DFT results

* pyrite-type Se2Zn: r2SCANh calculated band-gap energy 1.72 eV
* Bi2Se2Sn5Te6 (P-3m1, trigonal): hybrid DFT (HSE06) calculated band-gap energy 0.35 eV
* Cl4O2Rb3Sb (P4/mbm, tetragonal): DD-r2SCANH with spin-orbit coupling calculated band-gap energy 4.58 eV
* ClGe3HS5 (P1, triclinic): hybrid DFT (HSE06) calculated band-gap energy 4.06 eV
* B2Ni2ReZr (Cmmm, orthorhombic): DFT (r2SCAN) calculated band-gap energy 0.00 eV
* K2AgF6 (I4/mmm): DFT (r2SCAN) calculated band-gap energy 0.48 eV
* SrBe2(PO4)2 (R3): hybrid DFT (HSE06) calculated band-gap energy 6.53 eV
* AlSbTe (R3, rhombohedral): DD-r2SCANH with spin-orbit coupling calculated band-gap energy 2.49 eV
* Cr5Fe3S12 (P1, triclinic): DFT (r2SCAN) calculated band-gap energy 0.28 eV
* Ba2O6PbTi (Fm-3m, cubic): r2SCANh calculated band-gap energy 2.86 eV
* KN4NaV2 (P4/nmm, tetragonal): r2SCAN+rVV10 calculated band-gap energy 0.08 eV
* beta-O3Te: hybrid DFT (HSE06) calculated band-gap energy 2.93 eV [observed: band gap 3.25 eV (VF3-type rhombohedral (phase I, beta-O3Te), powder)]
* β-Mg3As2 (P-3m1): hybrid DFT (HSE06) calculated band-gap energy 1.54 eV [observed: Mg3As2 (cubic, Ia-3): band gap 2.6 eV]
* Li2RaS4Sn (I-42m, tetragonal): TASK calculated band-gap energy 3.63 eV
* AgAuF6 (P4_2/mcm, tetragonal): DFT (PBE) calculated band-gap energy 1.07 eV
* O9Sc2Se3 (P6_3/m, hexagonal): hybrid DFT (HSE06) calculated band-gap energy 5.68 eV
* ScAsO3 (R-3): hybrid DFT (HSE06) calculated band-gap energy 4.15 eV
* Rb2Te5 (Cmcm, orthorhombic): hybrid DFT (HSE06) calculated band-gap energy 0.66 eV
* CN2OTh (C2/m, monoclinic): DFT (r2SCAN) calculated band-gap energy 3.11 eV
* BiI6Tl3 (C2/m, monoclinic): hybrid DFT (HSE06) calculated band-gap energy 1.02 eV
* S4Tl3V (I-43m, cubic): hybrid DFT (HSE06) calculated band-gap energy 2.82 eV [observed: band gap 1.76 eV (cubic, photoconductivity)]
* O5PV2 (I4_1/amd, tetragonal): r2SCAN+rVV10 calculated band-gap energy 0.00 eV [observed: O5PV2 (C2/c): band gap 0.48 eV (thermal activation of resistivity)]
* Br3Sn (R-3, rhombohedral): hybrid DFT (HSE06) calculated band-gap energy 1.80 eV
* KNa2BO3 (Pmmn): hybrid DFT (HSE06) calculated band-gap energy 3.94 eV